First-principles data

D03 Fe₃Ga by r2SCAN0 -> magnetic moment 2.25 Bohr magnetons per atom
NaSmP2S6 (space group P21/c) by r2SCAN0 -> E_f -1.17 eV/atom
rock-salt ytterbium monoselenide (space group Fm3̄m) by RPBE -> elastic stiffness constant C33 109 GPa, elastic stiffness constant C44 27.1 GPa, elastic stiffness constant C66 27.1 GPa
siderite (iron carbonate) (space group R3̄c) by r2SCAN+rVV10 -> cohesion energy 5.71 eV/atom
CeRhAs (space group Pnma) by revPBE -> magnetic moment 0.00 Bohr magnetons per atom
rock-salt potassium fluoride, on the r2SCAN structure by GLLB-SC -> calculated band gap 12.52 eV [experiment: band gap = 10.9 eV (rocksalt, 80 K, direct, Γ15(3/2)-Γ1 interband threshold, optical absorption)]
CuHg(SeO₃)₂ (space group P2₁/c) by MS2 -> V/N 14.9 A^3/atom [experiment: volume = 14.51 Å³/atom (293 K, diffraction)]
Pd₂Si (palladium silicide) (space group P6̄2m) by r2SCANh -> lattice parameter a 6.439 Å, c lattice constant 3.506 Å [experiment: a = 6.49, c = 3.45 Å (C22 type)]